## NaMnF$_3$ (Pnma)
r2SCANh results
orientation-averaged shear modulus G: 29.4 GPa
effective isotropic Young modulus Y: 77.1 GPa
ν (polycrystalline): 0.314
elastic modulus C$_{11}$: 130 GPa
elastic modulus C$_{12}$: 45.5 GPa
elastic modulus C$_{13}$: 57.2 GPa

## O'3-NaNiO2 (C2/m)
DFT (LDA) results
elastic modulus C$_{33}$: 214 GPa
elastic modulus C$_{44}$: 74.8 GPa
elastic modulus C$_{66}$: 83.6 GPa

## corundum-type V2O3 (R-3c)
PBE0 results
B$_0$: 228 GPa
measured: bulk modulus = 167.82 GPa (α-Al2O3 type (trigonal), single crystal, 298 K, isothermal, Hill average, ultrasonic pulse)

## claudetite (As$_2$O$_3$) (P2$_1$/c), using the r2SCAN-rVV10 relaxed structure
HSE06 with spin-orbit coupling results
computed VBM–CBM gap: 5.01 eV
measured: band gap = 4.0 eV (monoclinic)

## PbTaSe$_2$ (P$\bar{6}$m2)
LAK results
magnetic moment: 0.00 μB per atom

## millerite (NiS) (R3m)
DFT-PBE results
a: 9.589 Å
c lattice constant: 3.143 Å
measured: a = 9.616, c = 3.152 Å (millerite)

## Li$_3$NiCoMnO$_6$ (C2)
PBE+D3 results
Ni spin moment: 1.48 Bohr magnetons
Mn spin moment: 2.40 Bohr magnetons

## hexagonal MgB$_2$
B3LYP results
orientation-averaged shear modulus G: 120 GPa
effective isotropic Young modulus Y: 283 GPa
ν (polycrystalline): 0.182
elastic modulus C$_{11}$: 432 GPa
elastic modulus C$_{12}$: 51.7 GPa
elastic modulus C$_{13}$: 25.6 GPa
measured: shear modulus = 115.6 GPa (polycrystal, 295 K, resonant ultrasound spectroscopy), Young's modulus = 273.5 GPa (ceramic, resonant ultrasound spectroscopy), Poisson's ratio = 0.181 (ceramic, resonant ultrasound spectroscopy)

## L12 ScAl$_3$ (Pm$\bar{3}$m)
AM05 results
formation energy from the elements: -0.47 eV atom⁻¹
measured: formation enthalpy = -174 kJ/mol (L12 ordered cubic, 300 K)

## pyrite-type RuS2 (Pa-3)
hybrid DFT (HSE06) results
computed VBM–CBM gap: 1.95 eV
measured: band gap = 1.38 eV

## Zr2SnC MAX phase (P63/mmc)
DFT-PBE results
B$_0$: 129 GPa

## CsCu$_2$I$_3$ (Cmcm)
r2SCANh results
a: 10.181 Å
lattice constant b: 13.427 Å
c lattice constant: 6.295 Å
measured: a = 10.505, b = 13.147, c = 6.072 Å (diffraction, on the paper's own axes)

## BaV$_2$O$_5$(SeO$_3$) (Pnma)
BEEF-vdW results
formation energy from the elements: -2.17 eV atom⁻¹

## hcp Lu
DFT-PBEsol results
elastic modulus C$_{33}$: 103 GPa
elastic modulus C$_{44}$: 34.3 GPa
elastic modulus C$_{66}$: 35.0 GPa
measured: C33 = 83.35 GPa (hcp, single crystal, 77.2 K), C44 = 26.79 GPa (hcp, single crystal, 300 K, adiabatic), C66 = 28.5 GPa (hcp, single crystal, 147.4 K)

## cubic BaSnO$_3$, structure relaxed at the r²SCAN level
AFQMC results
remark: in a supercell of 10 atoms, carried to the infinite crystal by the RPA
volume per atom: 13.9 A^3/atom
measured: volume = 13.87 Å³/atom (diffraction)

## half-Heusler TiCoSn
PBE+D3 results
volume per atom: 17.0 A^3/atom
measured: volume = 18.08 Å³/atom (diffraction)

## KV$_4$O$_{10}$ (Cmcm)
LAK results
volume per atom: 13.4 A^3/atom
measured: volume = 13.26 Å³/atom (diffraction)

## TiAu$_2$ (I4/mmm)
DFT-PBEsol results
volume per atom: 16.4 A^3/atom
measured: volume = 16.74 Å³/atom (diffraction)

## antifluorite Li$_2$O
BLYP results
formation energy from the elements: -2.04 eV atom⁻¹
measured: formation enthalpy = -142.4 kcal/mol (fluorite type, 298 K)

## Nb$_2$CAs MAX phase
BLYP results
formation energy from the elements: -0.55 eV atom⁻¹

## rock-salt SrS (Fm$\bar{3}$m)
PBE0 results
zone-center transverse-optic mode frequency ω$_{TO}$: 181 cm^-1
measured: zone-centre TO phonon = 185 cm⁻¹

## orthorhombic perovskite SrHfO$_3$ (Pnma)
BEEF-vdW results
a: 5.858 Å
lattice constant b: 8.246 Å
c lattice constant: 5.823 Å
measured: a = 4.069 Å (perovskite, pseudocubic one-formula cell, on the paper's own axes)

## MnGa$_4$ (Im$\bar{3}$m)
RPBE results
remark: in its own antiferromagnetic order
magnetic moment: 0.00 μB per atom

## CuAs2O4 (P42/mbc)
B3LYP results
magnetic moment: 0.14 μB per atom
measured: net moment = 0.15 μB/atom (at 1.85 K, by SQUID magnetometry, on randomly oriented crystals)

## wurtzite GaN (P6$_3$mc)
DFT-PBEsol results
a: 3.183 Å
c lattice constant: 5.185 Å
measured: a = 3.189, c = 5.186 Å (wurtzite, single crystal, 5e+19 carriers per cm³, 298 K, high-pressure grown platelets)

## Ti3O5(OH)2 (C2/m)
HSEsol results
computed E$_g$^dir: 4.95 eV
measured: Ti3O5(OH)2 (layered trititanate, C2/m): band gap = 3.65 eV (nanostructure, UV-vis diffuse reflectance)

## Rb2Cu2TiS4 (P42/mcm)
r2SCAN+D4 results
formation energy from the elements: -1.23 eV atom⁻¹

## A15-type V$_3$Ge
revTPSS results
magnetic moment: 0.00 μB per atom

## Rb(H$_2$SeO$_3$)(HSeO$_3$) (P2$_1$2$_1$2$_1$)
PBE0 results
computed VBM–CBM gap: 6.54 eV
measured: optical gap = 4.84 eV (single crystal, 293 K, optical absorption edge)

## alpha-CsCl (Pm$\bar{3}$m)
vdW-DF2 results
a: 4.214 Å
measured: a = 4.12 Å (CsCl structure, 293 K)

## La$_2$O$_2$(SO$_4$) (C2/c)
r2SCAN+rVV10 results
longitudinal acoustic velocity (v$_L$): 5.64 km s⁻¹
transverse speed of sound: 2.82 km s⁻¹
Debye characteristic temperature: 393 K
measured: Debye temperature = 360 K (powder, calorimetric, common value for Y, La and Eu compounds, +/-50 K, heat-pulse calorimetry)

## YAG (Y$_3$Al$_5$O$_{12}$)
DFT (r2SCAN) results
formation energy from the elements: -3.59 eV atom⁻¹
measured: formation enthalpy = -7177 kJ/mol, or -3.719 eV/atom (298 K, calorimetry)